Computed values

trigonal HfTi2NbN4 (space group P3m1), Zr-on-Ti substitution (site 1 of 2), 1 of 8 replaced
functional: PBEsol
remark: doubtful: it includes the strain energy of another functional's geometry
energy of substitution: 0.08 eV

monoclinic Ba2Pd7Hg3O14 (space group C2/m)
functional: PBEsol
electronic density of states near the Fermi level (within about 0.4 eV): 0.192 states/eV per atom

BiSbTe3 (space group C2/m)
functional: PBE+D3(BJ)
V/N: 32.6 Å³ per atom

wurtzite InN (space group P63mc)
functional: r2SCAN
V/N: 15.6 Å³ per atom
observed: volume 15.39 Å³/atom (diffraction)

CoMn (space group Pm-3m), (110) surface, 4.0 Å film
functional: PBEsol
electronic density of states near the Fermi level (within about 0.2 eV): 1.579 states/eV per atom
near-EF spin polarization: 42.84 %
maximum site-projected spin moment: 2.964 μB

SiSSe, sheet
functional: PBE
remark: doubtful
ionization potential (IP): 5.96 eV

rhombohedral SrHfSbBi (space group R3m)
functional: optB88-vdW
electronic density of states near the Fermi level (within about 0.2 eV): 0.226 states/eV per atom
mean carrier speed at the Fermi energy: 6.084 10⁵ m/s

WMo2Ge6 (space group C2/m)
functional: PBEsol
electronic density of states near the Fermi level (within about 0.4 eV): 0.254 states/eV per atom

corundum-type In2O3 (space group R-3c), (0001) surface, 7.4 Å film
functional: rev-vdW-DF2
remark: doubtful: it includes the strain energy of another functional's geometry
E_surf: 1.24 J/m2

1T-TaS2 (space group P-3m1)
functional: rev-vdW-DF2
electronic density of states near the Fermi level (within about 0.4 eV): 0.465 states/eV per atom

FeNiB2 (space group Pmc21), (010) surface, 7.8 Å film
functional: r2SCAN
magnetization M: 0.45 μB per atom

rhombohedral NiPt (10-10) surface (space group R-3m), 6.2 Å thin film
functional: PBEsol
magnetization M: 0.56 μB per atom